Calculated properties

Compound & Symmetry & System & Functional & Remark & Magnetization M [Bohr magnetons per atom] & experimental value \\
\hline
trigonal CoAgNi & P3m1 & - & rev-vdW-DF2 & doubtful & 0.00 & - \\
L10 FePt & P4/mmm & - & DFT (PBEsol) & - & 1.64 & net moment = 1.7 μB/atom \\
orthorhombic Ta$_6$V$_3$Fe$_3$C$_2$ & Imm2 & - & DFT (PBE) & - & 0.20 & - \\
orthorhombic Hf$_2$WTiO$_8$ & Cmm2 & uniaxial [001] strain of -2.4% & DFT (PBEsol) & - & 0.16 & - \\
hexagonal SnReS$_2$Te$_2$ & P$\bar{6}$m2 & - & DFT (PBE) & - & 0.03 & - \\
trigonal ReWS$_4$ & P$\bar{3}$m1 & cell parameters taken from TaWS$_4$ & PBE+D3(BJ) & - & 0.07 & - \\
MnRuPtCo & P4mm & on the lattice of MnFePtCo & DFT-LDA & - & 1.33 & - \\
hexagonal NdPO$_4$ & P6$_2$22 & - & DFT (PBEsol) & - & 0.50 & - \\
orthorhombic SnCrMnO$_4$ & P2$_1$2$_1$2$_1$ & - & PBE+U & - & 0.00 & - \\
orthorhombic CoCu$_2$Ni & Cmmm & - & DFT (PBE) & - & 0.51 & - \\
monoclinic CoNiCu & Cm & uniaxial [010] strain of -1% & DFT (PBEsol) & - & 0.71 & - \\
tetragonal CrFe$_4$B$_2$Si & I4/mcm & - & DFT (PBEsol) & - & 0.74 & - \\
tetragonal BaCaVO$_4$ & I4mm & cell parameters taken from SrCaVO$_4$ & revTPSS & - & 0.12 & - \\
orthorhombic YSe$_2$VO$_8$ & Aem2 & - & PBE+U & - & 0.00 & - \\
hexagonal Tl$_2$VCS & P$\bar{6}$m2 & - & DFT (PBE) & - & 0.19 & - \\
orthorhombic FeTe & Cmcm & cell parameters taken from VTe & DFT (PBEsol) & - & 0.00 & - \\